Within r²SCAN, NiSb2Ta (Pnma) is found to have a formation energy from the elements of -0.09 eV per atom.
pyrite-type silica was studied in PBE0, where its calculated smallest direct gap equals 7.40 eV and its theoretical density equals 4.59 g/cm3. Experimentally, SiO2 (P42/mnm) has an optical gap of 8.75 eV (single crystal, 290 K, optical absorption threshold). Experimentally, SiO2 (phase not stated) has a density of 2.65 g/cm³ (crystalline).
Within r²SCAN, Be2BPN4 (I-4) is found to have a shear modulus μ of 240 GPa and a Young modulus of 558 GPa.
Within HSE06, Na2LiSn3N3 (P31m) is found to have a calculated smallest direct gap of 2.41 eV.